We ran r2SCAN+rVV10 on the (001) surface of VW (Cmmm) and found that its surface energy is 3.48 J/m2.
We ran r2SCAN+U on neutral V_O in trigonal BiMn₂O₆ (P3̄1m) and found that its change of the net moment by a vacancy is 0.58 μB.
We ran r²SCAN on a (0001) slab of hexagonal LiN₂Re (P6₃/mmc) and found that its ionization energy is 1.99 eV.
We ran r2SCAN+rVV10 on a (100) slab of cubic AcAuH₂ (Fm3̄m) and found that its surface energy is 0.71 J/m2.
We ran r²SCAN on trigonal F₂Zn (P3₁21) and found that its net moment is 0.00 μB/atom.
When GaP doped to 10^17.7 cm⁻³ with beryllium, grown at 700 °C in 10^−2 bar of hydrogen with the anion chemical potential a fraction 0.45 of the way from the anion-poor to the anion-rich limit, and subsequently annealed at 500 °C is calculated with VASP (PBEsol with hybrid band edges), the log10 of the holes per cm³ is 17.64, the acceptor level is 0.0392 eV and the supersaturation is -0.441 eV.
When cubic Ga₄Mn (Im3̄m) is calculated with r²SCAN, the energy of formation is -0.14 eV/atom.
We ran r²SCAN on Rb2Sn2O3 (I213) and found that its computed band gap is 1.74 eV.
We ran PET-MAD, on structures that it relaxed and DFT didn't on a (102) slab of tetragonal MgNdSbSn (P4/nmm) (remark: on (102), with the saddle 0.47 eV below the gas) and found that its barrier to splitting gaseous NH3 by a learned potential, which relaxed the structures is 0.00 eV.
We ran VASP (PBEsol with hybrid band edges) on Si, doped with 10^19.4 cm⁻³ Ga, grown at 1200 °C and found that its log10 of the holes per cm³ is 19.40 and its acceptor level is 0.0431 eV.
We ran r²SCAN on the (001) surface of LaPtGe2 (Immm) and found that its work function is 3.15 eV.
When the (103) surface of BaAl2Si2 (I4/mmm) is calculated with r²SCAN, the work function is 3.75 eV.
When orthorhombic CsCuS₄Y₂ (Cmcm) is calculated with r²SCAN, the energy of formation is -1.91 eV/atom.
When tetragonal Ag₄Sc (I4/m) is calculated with r2SCAN+rVV10, the volume is 17.4 Å³/atom. Experimentally, Ag4Sc (I4/m) has a volume of 17.58 Å³/atom (diffraction).
We ran r2SCAN+rVV10 on Tl2SiSe3 (P-1) and found that its energy of formation is -0.55 eV/atom.
When aluminum-doped 4H-SiC with a doping concentration of 10^18.6 cm⁻³, grown at 2200 °C, an anion share of 1 and a hydrogen pressure of 10^−1 bar is calculated with VASP (PBEsol) (remark: hydrogen from H2 or its compound with the anion, whichever gives it the lower chemical potential), the log10 of the holes per cm³ is 17.91, the log10 of the compensating charge per cm³ is 15.01 and the supersaturation is -1.53 eV.